Ir2ClBr5 (space group Amm2) | PBE+D3(BJ) (remark: doubtful) | conduction-band effective mass 1.33 m0
MgSiAs2O8 (space group Amm2), +2% uniaxial strain along [010], other dimensions held | r²SCAN | conduction-band effective mass 0.41 m0
SnZrPb2O6 (space group Pmm2, #25), uniaxially strained by -1.5% along [100] | GGA-PBE | conduction-band effective mass 0.37 m0
KO3Cl (space group Pnma), +6.75% shear strain between [001] and [100] | LDA | conduction-band effective mass 3.49 m0
sodium lanthanum titanate (space group Amm2, #38) | GGA-PBEsol (remark: doubtful) | conduction-band effective mass 0.60 m0
cubic BaTiO3 (space group Pm-3m), -3% biaxial strain in the (001) plane | GGA-PBEsol | conduction-band effective mass 0.56 m0 [measured: unstrained BaTiO3 (P4mm): electron mass 6.5 m_e]
ordered PbS0.5Te0.5 (space group Pmm2, #25), -1.5% equibiaxial strain in (100) | GGA-PBEsol (remark: doubtful: the gap is so narrow that the bands may be inverted) | conduction-band effective mass 0.17 m0
Na6LiAuS4 (space group C2/m) | GGA-PBE | conduction-band effective mass 0.40 m0
rock salt caesium iodide, +1.5% equibiaxial strain in (001) | r²SCAN | conduction-band effective mass 0.37 m0 [measured: unstrained CsI (CsCl type, Pm-3m): electron mass 0.42 m_e (band mass, not polaron mass)]
NbTaY6O14 (space group C2/m, #12), -1.5% equibiaxial strain in (010) | GGA-PBE (remark: doubtful) | conduction-band effective mass 2.52 m0
Sc3B5N8 (space group C2, #5), in the unit cell of Al3B5N8 | GGA-PBE | conduction-band effective mass 0.97 m0
BiAlO4 (space group P3221, #154), in the unit cell of AlSbO4 | GGA-PBEsol | conduction-band effective mass 0.44 m0
Al2Ga2PAs3 (space group P-4m2, #115), -0.5% equibiaxial strain in (001) | r²SCAN | conduction-band effective mass 0.33 m0
Ba2ZrTiO6 (space group P4/mmm), at 6 GPa | rev-vdW-DF2 (remark: doubtful) | conduction-band effective mass 0.66 m0
YAlO3 (space group P3m1, #156) | LDA | conduction-band effective mass 0.39 m0
t-zirconium(IV) oxide | PBEsol+U | conduction-band effective mass 0.76 m0
Ti2ZrSr3O9 (space group P-3m1, #164), +1.5% equibiaxial strain in (11-20) | GGA-PBEsol | conduction-band effective mass 0.57 m0
AgLiF2 (space group R-3m, #166) | r²SCAN | conduction-band effective mass 1.08 m0
Ge2InSbTe5 (space group Cm, #8) | GGA-PBE (remark: doubtful: the gap is so narrow that the bands may be inverted) | conduction-band effective mass 0.28 m0
cubic strontium titanium trioxide | r²SCAN | conduction-band effective mass 0.60 m0 [measured: electron mass 1.5 mₑ (a cyclotron mass, at a low temperature, by quantum oscillations, on electron-doped single crystals)]
ordered Ge1.5Sn1.5N4 (space group P-6, #174) | GGA-PBE | conduction-band effective mass 0.17 m0
VNbLi8K2O10 (space group P1, #1) | GGA-PBEsol (remark: doubtful) | conduction-band effective mass 8.75 m0
lead-tin yellow type I (Pb2SnO4) (space group P42/mbc, #135), under an applied pressure of 4 GPa | GGA-PBE | conduction-band effective mass 0.30 m0
Mg3PbSe2Te2 (space group Pm, #6), in the unit cell of PbCd3Se2Te2 | GGA-PBE | conduction-band effective mass 0.68 m0
Ge2SSe (space group Pmn21), +2.4% biaxial strain in the (010) plane, other dimensions held | rev-vdW-DF2 | conduction-band effective mass 0.28 m0
AlInSc2N4 (space group P3m1, #156) | WC | conduction-band effective mass 0.25 m0
Ti2PbSrO6 (space group P4/mmm, #123), +0.75% equibiaxial strain in (001) | GGA-PBEsol (remark: doubtful) | conduction-band effective mass 0.61 m0
Hf2ZrS2Se4, sheet, +2.25% uniaxial strain in its plane, at right angles to a shortest lattice vector | optB86b-vdW (remark: doubtful) | conduction-band effective mass 0.42 m0
ordered CdS0.75Se0.25 (space group P-43m, #215), uniaxially strained by -1% along [110] | GLLB-SC | conduction-band effective mass 0.14 m0
Ag3SiP7 (space group P21/m, #11) | r²SCAN (remark: doubtful) | conduction-band effective mass 0.36 m0
HfTi3O8 (space group Immm) | r²SCAN (remark: doubtful) | conduction-band effective mass 1.10 m0
Al3Sc2BN6 (space group Cm, #8) | GGA-PBE | conduction-band effective mass 0.81 m0